When rocksalt magnesium selenide [Fm-3m] is calculated with PBE, the mean atomic volume is 20.8 Å^3/atom.
When bismuth oxide [P-3m1] is calculated with PET-MAD-S 1.6 (machine-learned potential), the mean atomic volume is 15.3 Å^3/atom. Experiment gives Bi2O3 (P-421c) a volume of 16.91 Å³/atom (diffraction).
When Al2AsSb [P-4m2] is calculated with LDA, the mean atomic volume is 25.2 Å^3/atom.
When 2H-silicon is calculated with SCC-DFTB (tight binding), the mean atomic volume is 20.4 Å^3/atom. In experiments on Si (Fd-3m), the volume is 20.02 Å³/atom (300 K, diffraction).
We ran r2SCAN on D023 zirconium trialuminide [I4/mmm] and found that its mean atomic volume is 17.2 Å^3/atom. Experiment gives it a volume of 17.34 Å³/atom (diffraction).
When Mn2TiO4 [Fd-3m] (at 10 GPa) is calculated with PBEsol, the mean atomic volume is 10.6 Å^3/atom. Experiment gives Mn2TiO4 (Fd-3m) at ambient pressure a volume of 11.67 Å³/atom (diffraction).
We ran PBE on C2Ge2PbSi3 [P3m1] and found that its mean atomic volume is 16.7 Å^3/atom.
When CoFeMn2Ti2V2 [P4mm] (+2% uniaxial strain along [001]) is calculated with PBEsol, the mean atomic volume is 12.1 Å^3/atom.
When HfZr3AlN3 [P-6m2] is calculated with PBEsol, the mean atomic volume is 13.8 Å^3/atom.
We ran PBEsol on Sc3InAl2N6 [Cm] (+0.75% biaxial strain in the (001) plane) and found that its mean atomic volume is 10.6 Å^3/atom.
When HfPtSe4 [C2/m] is calculated with rev-vdW-DF2, the mean atomic volume is 23.5 Å^3/atom.
We ran PBEsol on perovskite-type rubidium niobate [Amm2] and found that its mean atomic volume is 13.4 Å^3/atom. As measured, RbNbO3 (Amm2) has a volume of 13.63 Å³/atom (300 K, diffraction).
When Ge2IrNi3Si2 [Pm] (+3% biaxial strain in the (001) plane) is calculated with PBE, the mean atomic volume is 14.0 Å^3/atom.
When CaCd2P2 [P-3m1] (at 6 GPa) is calculated with PBEsol, the mean atomic volume is 20.0 Å^3/atom. In experiments on CaCd2P2 (P-3m1) at ambient pressure, the volume is 22.28 Å³/atom (diffraction).
We ran MACE-MPA-0+D3(BJ) (machine-learned potential) on S4SnTi [P3m1] and found that its mean atomic volume is 20.6 Å^3/atom.
We ran PBE+U on Mn3O8Sn [P6_3mc] and found that its mean atomic volume is 11.5 Å^3/atom.
We ran GFN1-xTB (tight binding) on CGeSi2 [P-6m2] and found that its mean atomic volume is 24.9 Å^3/atom.
We ran SevenNet-l3i5 (machine-learned potential) on half-Heusler BiNiY [F-43m] and found that its mean atomic volume is 22.8 Å^3/atom.
When Na2O4Os [P-62m] is calculated with MACE-MPA-0 (machine-learned potential), the mean atomic volume is 12.5 Å^3/atom.
We ran PET-OMat-S (machine-learned potential) on Cs2GeI6Sn [P4/m] and found that its mean atomic volume is 46.1 Å^3/atom.
When Bi5Pb [P-62m] (at 3 GPa) is calculated with PBE+D3, the mean atomic volume is 29.8 Å^3/atom.
We ran PBEsol on MoN2V [P-3m1] and found that its mean atomic volume is 9.1 Å^3/atom.
When CuPt-type As2GaIn is calculated with PBEsol, the mean atomic volume is 25.4 Å^3/atom.
We ran PBE+U on AgCrCuF6 [P4_2nm] and found that its mean atomic volume is 13.4 Å^3/atom.
When ClCuMgP [Pmm2] (at 6 GPa) is calculated with LDA, the mean atomic volume is 18.4 Å^3/atom.
We ran PET-MAD-S 1.6 (machine-learned potential) on Si5Sn [P3m1] and found that its mean atomic volume is 22.4 Å^3/atom.
We ran PBE on AlGa3Sb4 [R3m] and found that its mean atomic volume is 30.6 Å^3/atom.
We ran PBE+D3(BJ) on Br2Cl3F3 [Cm] (+2.25% biaxial strain in the (001) plane) and found that its mean atomic volume is 24.0 Å^3/atom.
We ran PET-OMat-S (machine-learned potential) on SiO2 [P6222] (+3% biaxial strain in the (11-20) plane) and found that its mean atomic volume is 14.4 Å^3/atom. As measured, unstrained SiO2 (P6222) has a volume of 13.23 Å³/atom (diffraction).
When Al2GaN2P [P2_1] (+1% uniaxial strain along [100]) is calculated with PBE, the mean atomic volume is 13.7 Å^3/atom.
We ran CHGNet 0.3.0 (machine-learned potential) on CoAuIn4 [R-3m] (-2.4% biaxial strain in the (10-10) plane) and found that its mean atomic volume is 21.8 Å^3/atom.
When Al4Ir2MoRu2 [P3m1] (+3% uniaxial strain along [0001]) is calculated with r2SCAN, the mean atomic volume is 16.9 Å^3/atom.